Simulation summary

ordered Ga1.5Al0.5PN (Pm, No. 6) by MACE-MPA-0 (machine-learned potential) => shear modulus (Hill average) 39.94 GPa, Young's modulus (Hill average) 103.0 GPa, highest zone-centre vibration of the computed cell 499.4 cm⁻¹, energy of mixing from Ga3AlP4 and Ga3AlN4 in the Pm structure 181.0 meV/atom, Poisson's ratio (Hill average) 0.289, Vickers hardness (empirical estimate) 6.032 GPa
ZnRbCsTe (F-43m, No. 216) by r²SCAN+D3(BJ)-ATM => hole mass (harmonic mean over directions) 0.807 m_e
chalcostibite copper antimony disulfide (Pnma, No. 62), uniaxial [100] strain of +3.6%, laterally clamped by DFT-PBEsol (remark: without LO-TO splitting) => highest zone-center phonon frequency 329 cm⁻¹ [experiment: CuSbS2 (chalcostibite, Pnma): highest zone-centre phonon = 335 cm⁻¹ (film, Raman)]
Al2Zn3 (I4/mmm, No. 139) by r²SCAN-L => density of states within about 0.2 eV of the Fermi level 0.275 states/eV per atom
Zr2CuAs4 (P-4m2) by DFT-HSE06 => lowest optical phonon at the zone centre (negative if imaginary) 80.36 cm⁻¹
Ag3AsSe4 (P-43m, No. 215) by DFT-r2SCAN => formation energy -0.1 eV per atom
PdAl2 (Fm-3m), +2.4% biaxial strain in the (001) plane by DFT-r2SCAN => density 5.075 g/cm³, mean distance to the nearest neighbour 2.575 Å, shortest distance from Pd to its first shell of neighbours 2.575 Å, longest distance from Pd to its first shell of neighbours 2.575 Å, strain normal to the (001) plane -2.645 %
MoSnS4 (I-4), on the lattice of HfSnS4 by evGW0@PBEsol (remark: doubtful) => computed band gap 0.8 eV
ZnAu6Mo (P4/mmm, No. 123) by MACE-MPA-0 (machine-learned potential) => volume 17 Å³ per atom
YKS2 (R-3m, No. 166) by PBE0-1/3 => computed smallest direct gap 5.449 eV
CdMgCaSb2 (Cm, No. 8) by HSE06@PBE => computed band gap 1.2 eV
ordered Sn0.25Si0.75 (P-3m1, No. 164), same cell size and shape as GeSi3 by DFT-HSE06 (remark: without LO-TO splitting) => highest zone-center phonon frequency 551 cm⁻¹